r2SCAN predicts that LiH₃N₃C₃O₃Cl in R3m has a theoretical electronic band gap of 5.3 eV.
PBEsol gives Li₂TiO₃ in Cmmm an average volume per atom of 9 Å3/atom. In experiments on Li2TiO3 (C2/c), the volume is 8.86 Å³/atom (diffraction).
MACE-MPA-0 (machine-learned potential) predicts that RbTlSiSe₃ in P1 has an E_form of -0.8 eV/atom.
HSE06 predicts that Ag₂CoAl₃ in P4/mmm (at the lattice parameters of Ir₂CoAl₃) (remark: without LO-TO splitting) has a highest-frequency Γ mode without LO–TO splitting of 465 cm^-1.
HSE06 gives Cu₄Si in Im3̄m (remark: without LO-TO splitting) a highest-frequency Γ mode without LO–TO splitting of 390 cm^-1.
HSE06 gives IrPdCuAl in F4̄3m (remark: doubtful: it includes the strain energy of another functional's geometry) an E_form of -0.6 eV/atom.
PBEsol predicts that MnZnSe₂ in R3̄m (remark: not the ground state; without LO-TO splitting) has a highest-frequency Γ mode without LO–TO splitting of 204 cm^-1.
PBEsol predicts that Fe₂Si in P3̄m1 has a net spin moment of 0.7 μB per atom.